Hf2TiZr6Ag3 (space group Cmmm) by hybrid DFT (HSE06) → density of states within about 0.4 eV of the Fermi level 0.684 states/eV per atom
tetragonal PVO4 (space group I4_1/amd) by DFT (PBEsol) → density of states within about 0.4 eV of the Fermi level 0.375 states/eV per atom, spin polarisation near the Fermi level 100 %, largest spin moment on one atom 1.712 μB; vs experimental value: PVO4 (Cmcm): ordered moment 0.8 μB (for V, 2 K, neutron powder diffraction)
monoclinic MoTi2Te6 (space group C2/m) by r2SCAN+rVV10 → density of states within about 0.4 eV of the Fermi level 0.593 states/eV per atom, highest zone-centre vibration of the computed cell 280.1 cm⁻¹
Sc4Ga3Si5 (space group Cm) by DFT (r2SCAN) → density of states within about 0.4 eV of the Fermi level 0.457 states/eV per atom
trigonal InLaSi2 (space group P-3m1) by r2SCAN+SOC → density of states within about 0.4 eV of the Fermi level 0.314 states/eV per atom
TiMo2GaC2 (space group P63/mmc) by DFT (r2SCAN) → density of states within about 0.4 eV of the Fermi level 0.420 states/eV per atom
TiAg2Au (space group Fmmm) by DFT-LDA → density of states within about 0.4 eV of the Fermi level 1.172 states/eV per atom, largest spin moment on one atom 0.001 μB, spin polarisation near the Fermi level 20.32 %
orthorhombic NiMnBaSbAs (space group C222_1) by hybrid DFT (HSE06) → density of states within about 0.4 eV of the Fermi level 0.206 states/eV per atom, spin polarisation near the Fermi level 82.45 %, largest spin moment on one atom 4.274 μB
orthorhombic AgPtC4N4 (space group Cmcm), with the lattice vectors of NiAgC4N4 by r2SCAN+rVV10 → density of states within about 0.4 eV of the Fermi level 0.272 states/eV per atom
InScTi2Ag2 (space group I4mm) by DFT (r2SCAN) → density of states within about 0.4 eV of the Fermi level 0.828 states/eV per atom, spin polarisation near the Fermi level 17.64 %, highest zone-centre vibration of the computed cell 236.5 cm⁻¹, largest spin moment on one atom 1.301 μB
orthorhombic Pd8Nb3Ti (space group Immm) by DFT (r2SCAN) → density of states within about 0.4 eV of the Fermi level 0.526 states/eV per atom, highest zone-centre vibration of the computed cell 229.7 cm⁻¹
tetragonal Ti5TaC3N3 (space group P4mm) by MS-B86bl → density of states within about 0.4 eV of the Fermi level 0.318 states/eV per atom
cubic Al2Pd (space group Fm-3m) by hybrid DFT (HSE06) → density of states within about 0.4 eV of the Fermi level 0.347 states/eV per atom
CuAl2-type NiTa2 by MS-PBEl → density of states within about 0.4 eV of the Fermi level 0.886 states/eV per atom
Pt5Si (space group P-1) by DFT (r2SCAN) → density of states within about 0.4 eV of the Fermi level 0.726 states/eV per atom, highest zone-centre vibration of the computed cell 396.9 cm⁻¹
VTe4 (space group C2/c) by r2SCAN+D3(BJ) → density of states within about 0.4 eV of the Fermi level 0.238 states/eV per atom, spin polarisation near the Fermi level -19.11 %, largest spin moment on one atom 1.695 μB
AlB2-type TiB2 by hybrid DFT (HSE06) → density of states within about 0.4 eV of the Fermi level 0.113 states/eV per atom
trigonal ScLuN2 (space group P3m1) by DFT (PBEsol) → density of states within about 0.4 eV of the Fermi level 0.052 states/eV per atom, shear modulus (Hill average) 156.2 GPa, Young's modulus (Hill average) 370.6 GPa, elastic constant C11 404.1 GPa, elastic constant C12 94.16 GPa, elastic constant C13 92.41 GPa
orthorhombic Zn3Co6Si2Ge (space group Cmmm), +2% (001) biaxial strain by DFT-LDA → density of states within about 0.4 eV of the Fermi level 0.572 states/eV per atom
cubic Tl8PdNi3 (space group Pm-3m) by WC (remark: doubtful) → density of states within about 0.4 eV of the Fermi level 0.536 states/eV per atom
In3AlN2Sb2 (space group Pm) by DFT (PBEsol) → density of states within about 0.4 eV of the Fermi level 0.263 states/eV per atom, highest zone-centre vibration of the computed cell 702.5 cm⁻¹
monoclinic Zn2Ag4Ca3Sr3 (space group C2/m) by rev-vdW-DF2 → density of states within about 0.4 eV of the Fermi level 0.738 states/eV per atom
monoclinic Pt2Si3Ge (space group Pm) by DFT (PBEsol) → density of states within about 0.4 eV of the Fermi level 0.335 states/eV per atom, shear modulus (Hill average) 67.23 GPa, Young's modulus (Hill average) 176.4 GPa, highest zone-centre vibration of the computed cell 425.7 cm⁻¹, energy of mixing from PtGe2 and PtSi2 in the Pnnm structure 0.866 meV/atom, Poisson's ratio (Hill average) 0.312
orthorhombic MoW2Ta (space group Immm) by HSEsol → density of states within about 0.4 eV of the Fermi level 0.339 states/eV per atom